{"compound": "HfSSe", "space_group": "P3m1", "system": "sheet, 1 layer", "method": "DFT (LDA)", "theoretical band gap Eg [eV]": 0.59}
{"compound": "Mg2Au3", "space_group": "P-3m1", "system": "(0001) face, 16.8-Å-thick slab", "method": "PBE+D3(BJ)", "theoretical band gap Eg [eV]": 0.00}
{"compound": "Ga3Lu", "system": "(111)-oriented slab, ~10 Å thick, outermost Ga replaced by Al", "method": "DFT-PBE", "theoretical band gap Eg [eV]": 0.00}
{"compound": "epsilon-InSe", "method": "LDA (VWN)", "remark": "doubtful: the gap is so narrow that the bands may be crossed or inverted", "theoretical band gap Eg [eV]": 0.07, "experiment": "band gap 1.31 eV (4 K, near-band-edge photoluminescence peak)"}
{"compound": "Fe4Li4S4TeSe3", "space_group": "P3m1", "method": "DFT-PBE", "theoretical band gap Eg [eV]": 0.00}
{"compound": "LiNaN2O6", "space_group": "R-3", "method": "HSE06@PBE", "theoretical band gap Eg [eV]": 5.11}
{"compound": "AlBN2", "space_group": "Cm", "system": "(010) face, 6.8-Å-thick slab", "method": "DFT-PBE", "theoretical band gap Eg [eV]": 1.84}
{"compound": "demicheleite-(I) (BiSI)", "system": "(010) face, 4.2-Å-thick slab", "method": "LAK", "theoretical band gap Eg [eV]": 2.73, "experiment": "bulk BiSI (Pnma): band gap 1.63 eV (band-edge photoluminescence peak at room temperature)"}
{"compound": "Ag", "system": "(111) face, 12.0-Å-thick slab", "method": "PBE+D3(BJ)", "theoretical band gap Eg [eV]": 0.00, "experiment": "bulk Ag (Fm-3m): band gap 0 eV (a metal, no gap)"}
{"compound": "AlGaN2", "space_group": "P-4m2", "system": "(100) face, 11.0-Å-thick slab", "method": "DFT (LDA)", "theoretical band gap Eg [eV]": 1.98}
{"compound": "AlGa4Sb5", "space_group": "R3m", "system": "(11-20) face, 8.7-Å-thick slab", "method": "DFT-PBE", "theoretical band gap Eg [eV]": 0.68, "experiment": "Al0.2Ga0.8Sb (alloy, F-43m): band gap 0.94 eV (300 K, cast ingot, p-type 8.6e17 to 2.8e18 cm-3, optical)"}
{"compound": "Si2SnGe", "space_group": "P4/mmm", "method": "DFT-PBEsol", "theoretical band gap Eg [eV]": 0.00}